First-principles data

Q: What does MACE-MPA-0 (machine-learned potential) give for RhSn2 (space group No. 140) (+1% biaxial strain in the (001) plane)?
A: The average volume per atom is 20 Å³ per atom.
Experiment gives unstrained RhSn2 (I4/mcm) a volume of 19.37 Å³/atom (diffraction).

Task: estimate the r²SCAN+D3(BJ)-ATM result for In3GaSe2S2 (space group No. 160) (-1% biaxial strain in the (0001) plane).
Answer: average volume per atom 26 Å³ per atom

Task: estimate the PBEsol+DMFT result for half-Heusler TiRhSb (space group No. 216).
Answer: largest long-lived d-shell local moment in the paramagnetic state 0.000 μ_B and largest instantaneous d-shell magnetic moment 1.585 μ_B

Task: estimate the DFT (LDA) result for NaSr2AsO (space group No. 123).
Answer: m_e* 0.17 m_e